{"compound": "SrAlGeH", "space_group": "P3m1, No. 156", "method": "r²SCANh", "volume [Å³/atom]": 19.6}
{"compound": "GdBi2O4F", "space_group": "I-4m2", "method": "r²SCAN", "volume [Å³/atom]": 16.7}
{"compound": "BaHS(OH)", "space_group": "Pnma, No. 62", "method": "r²SCAN+rVV10", "volume [Å³/atom]": 16.4}
{"compound": "Nb3Mn2FeB4", "space_group": "Pmmn, No. 59", "method": "r²SCAN", "volume [Å³/atom]": 11.4}
{"compound": "double perovskite Ca2MnReO6", "method": "r²SCAN+U", "volume [Å³/atom]": 11.9}
{"compound": "Ba2ScOsO6", "space_group": "Cmcm, No. 63", "method": "r²SCAN", "volume [Å³/atom]": 13.6}
{"compound": "MgRh4As2", "space_group": "P42/mnm, No. 136", "method": "r²SCAN", "volume [Å³/atom]": 15.7}
{"compound": "Cs2NaInF6", "space_group": "Fm-3m", "method": "r²SCAN", "volume [Å³/atom]": 17.5, "observed": "volume 17.65 Å³/atom (diffraction)"}
{"compound": "Hf2PdSb3", "space_group": "P-4m2", "method": "r²SCAN", "volume [Å³/atom]": 22.1}
{"compound": "TlBiHf2O6", "space_group": "R3, No. 146", "method": "r²SCAN", "volume [Å³/atom]": 14.5}
{"compound": "AgTaF9", "space_group": "P1", "method": "r²SCAN", "volume [Å³/atom]": 14.4}
{"compound": "Cs2YSb2", "space_group": "Immm, No. 71", "method": "r²SCAN", "volume [Å³/atom]": 51.2}
{"compound": "YbMgS2", "space_group": "P4/mmm, No. 123", "method": "r²SCAN", "volume [Å³/atom]": 20.0}
{"compound": "YNiAs", "space_group": "P63/mmc", "method": "PBE", "volume [Å³/atom]": 18.4}
{"compound": "AgYSe2", "space_group": "P-3m1", "method": "PBEsol", "volume [Å³/atom]": 22.9}
{"compound": "TeSe2", "space_group": "P-3m1, No. 164", "method": "r²SCAN+rVV10", "volume [Å³/atom]": 27.4}
{"compound": "PaB2", "space_group": "P6/mmm, No. 191", "system": "NM calculation", "method": "r²SCAN", "volume [Å³/atom]": 12.0}
{"compound": "Li2Mn3B2O7", "space_group": "Cc, No. 9", "method": "r²SCAN", "volume [Å³/atom]": 9.5}
{"compound": "Co9P", "space_group": "P4/m, No. 83", "method": "PBE", "volume [Å³/atom]": 10.8}
{"compound": "Pu2Tc3Ru3B4", "space_group": "P6/mmm, No. 191", "method": "PBE", "volume [Å³/atom]": 13.4}
{"compound": "Tl2CdGeS4", "space_group": "I-42m", "method": "r²SCAN+rVV10", "volume [Å³/atom]": 24.4}
{"compound": "Tl2Ba3O5Br", "space_group": "P4/mmm, No. 123", "method": "r²SCAN+rVV10", "volume [Å³/atom]": 21.6}
{"compound": "Li2CaSiS4", "space_group": "I-42m, No. 121", "method": "r²SCANh", "volume [Å³/atom]": 19.3}
{"compound": "GaVF4", "space_group": "C2/m, No. 12", "method": "r²SCAN", "volume [Å³/atom]": 13.1}
{"compound": "Li13Si3", "space_group": "C2/m, No. 12", "method": "PBE", "volume [Å³/atom]": 15.2}
{"compound": "U2Pt", "space_group": "Pnma, No. 62", "method": "r²SCAN", "volume [Å³/atom]": 21.2}
{"compound": "NbV4O5", "space_group": "I4/m, No. 87", "method": "r²SCAN+U", "volume [Å³/atom]": 11.2}
{"compound": "Pt3B2", "space_group": "R32, No. 155", "method": "r²SCAN", "volume [Å³/atom]": 12.7}
{"compound": "La2MnRuO6", "space_group": "P21/c, No. 14", "method": "r²SCAN", "volume [Å³/atom]": 12.3}
{"compound": "CdGeO3", "space_group": "P41, No. 76", "method": "r²SCAN", "volume [Å³/atom]": 19.5, "observed": "CdGeO3 (C2/c): volume 12.98 Å³/atom (diffraction)"}
{"compound": "EuTl3", "space_group": "Pm-3m", "method": "PBE", "volume [Å³/atom]": 29.5, "observed": "volume 26.26 Å³/atom (diffraction)"}
{"compound": "Na3Al2(PO4)3", "space_group": "Cc, No. 9", "method": "HSE06", "volume [Å³/atom]": 11.1}